Calculations on monoclinic GeSiO4 (C2) ((001)-plane biaxial strain: -0.8%) with rigid-ion Morse (force field) yield an avg. in-plane stress (+ = tension) of -0.911 GPa.

Calculations on trigonal GaAlNP (P3m1) with PBEsol (remark: without LO-TO splitting) yield a highest Γ-point phonon frequency of 543 cm⁻¹.

With PBEsol, we obtain for cubic ruthenium oxide Ru3O4 (Fd-3m) a magnetic moment per atom of 0.08 μB per atom.

Calculations on LaMn2O4 (C2/c) with PBE+U yield a formation energy per atom of -2.64 eV atom⁻¹.

With PBE, we obtain for cubic gold (Im-3m) a density of states within about 0.2 eV of the Fermi energy of 0.292 states/eV per atom, an average electron speed at the Fermi level of 13.73 10⁵ m/s and a ΔE vs. FCC of 19.02 meV/atom.

With rev-vdW-DF2, we obtain for Si5CGe4 (R3m) a density of states within about 0.2 eV of the Fermi energy of 0.049 states/eV per atom.

Calculations on hcp elemental tantalum (P6_3/mmc) with PET-OMat-S (machine-learned potential) yield a lowest zone-center optical phonon frequency (negative if imaginary) of -68.71 cm⁻¹.

With PBEsol, we obtain for L10 NiFe (P4/mmm) (P = 10 GPa) an atomic volume of 10.3 Å3/atom. Measurements on NiFe (P4/mmm) at ambient pressure find a volume of 11.49 Å³/atom (diffraction).

With PET-OMat-S (machine-learned potential), we obtain for CoNi2Cu (P-6m2) a lowest zone-center optical phonon frequency (negative if imaginary) of 91.32 cm⁻¹.

Calculations on monoclinic tantalum niobium nitride TaNbN2 (P2/m) with r²SCAN yield an atomic volume of 10.8 Å3/atom.

With r²SCAN, we obtain for InAlBi2 (Amm2) a density of states within about 0.2 eV of the Fermi energy of 0.362 states/eV per atom, an average electron speed at the Fermi level of 9.034 10⁵ m/s, a polycrystalline shear modulus in the Voigt-Reuss-Hill approximation of 22.81 GPa, a Young's modulus (Voigt–Reuss–Hill average) of 57.78 GPa, a νH of 0.266 and a longitudinal sound velocity vl (polycrystalline) of 2.958 km s⁻¹.

Calculations on Pb2ZrTiO6 (P4mm) with PBE0 yield a calculated bandgap energy of 4.42 eV.

Calculations on trigonal tin platinum sulfide SnPt2S6 (P-3m1) ((0001)-plane biaxial strain: -1%) with PBE+D3(BJ) yield an atomic volume of 19.0 Å3/atom.

With PBEsol, we obtain for trigonal titanium(IV) oxide (P3_221) a lowest zone-center optical phonon frequency (negative if imaginary) of 20.82 cm⁻¹ and a mean electronic dielectric constant ε∞ of 3.664. Measurements on TiO2 (rutile, P42/mnm) find an electronic permittivity of 7.

Calculations on cubic lanthanum cadmium sulfide La2CdS4 (Fd-3m) (P = 1.5 GPa) with HSE06@PBE yield a calculated bandgap energy of 1.94 eV. In experiments on La2CdS4 (alloy, I-43d) at ambient pressure, the band gap is 2.6 eV (300 K, optical).

With PBE, we obtain for cubic strontium titanium tin oxide Sr2TiSnO6 (Fm-3m) a ρ of 5.585 g cm⁻³, an average distance from each atom to its closest neighbor of 2.147 angstrom, an a-axis lattice constant of 8.045 angstrom and a mean bond length between the Sr site and its 3 nearest neighbours of 2.845 angstrom.

With BLYP, we obtain for tetragonal niobium(IV) oxide (P4_2/mnm) (cell parameters taken from VO2) a density of states within about 0.2 eV of the Fermi energy of 0.538 states/eV per atom.

With PBE+U, we obtain for triclinic MnHg2TeO6 (P-1) a magnetic moment per atom of 0.00 μB per atom.

With SevenNet-0 (machine-learned potential), we obtain for monoclinic PdNiGeSi (Pm) ((001)-plane biaxial strain: +1.5%) (remark: doubtful: it relaxed to a cell whose proportions differ from the given one's by over 8%) an atomic volume of 14.4 Å3/atom.

Calculations on HfTaTi2Si4 (Pmmm) (at 3 GPa) with PET-OMat-S (machine-learned potential) yield an atomic volume of 15.4 Å3/atom.

Calculations on cubic cesium lithium lanthanum fluoride Cs2LiLaF6 (Fm-3m) with r²SCAN yield a ρ of 4.827 g cm⁻³, an average distance from each atom to its closest neighbor of 2.380 angstrom, an a-axis lattice constant of 8.977 angstrom and a mean bond length between the F site and its 2 nearest neighbours of 2.244 angstrom.

Calculations on trigonal Zn2SSe (P3m1) with LDA yield a calculated Eg^dir of 1.403 eV.

With PBEsol, we obtain for RhPd2Ni (Pmm2) a magnetic moment per atom of 0.41 μB per atom.

Calculations on rhombohedral copper gold oxide CuAuO2 (R-3m) with r²SCAN yield an atomic volume of 11.8 Å3/atom.

Calculations on tetragonal intermetallic WCrCuAl5 (P4/mmm) with PBE (remark: doubtful) yield a density of states within about 0.2 eV of the Fermi energy of 0.154 states/eV per atom.

With HSE06, we obtain for Mn3ZnTe4 (P-43m) (on the lattice of ZnCd3Te4) a largest on-site spin moment of 4.546 μB.

Calculations on monoclinic Ge3Si7 (Cm) ((100)-plane biaxial strain: +2%) with PBE yield an atomic volume of 22.1 Å3/atom.

Calculations on HfO2 (Pca21) (+3% biaxial strain in the (001) plane, other dimensions held) with LDA yield a directionally averaged hole effective mass (harmonic mean) of 1.880 mₑ.

With LDA, we obtain for monoclinic lithium palladium oxide Li2PdO2 (C2/c) (remark: doubtful: it includes the strain energy of another functional's geometry) an energy per atom referenced to the Immm atomic arrangement of 308.2 meV/atom.

Calculations on GdCuAs2 (P4/nmm) with PBE yield a density of states within about 0.2 eV of the Fermi energy of 0.266 states/eV per atom and a largest on-site spin moment of 6.923 μB.

With PBEsol, we obtain for LaBi2FeO6 (R3) (remark: doubtful) an effective mass of electrons of 3.73 mₑ.

Calculations on rhombohedral InB2N3 (R32) with rVV10 yield an atomic volume of 14.3 Å3/atom.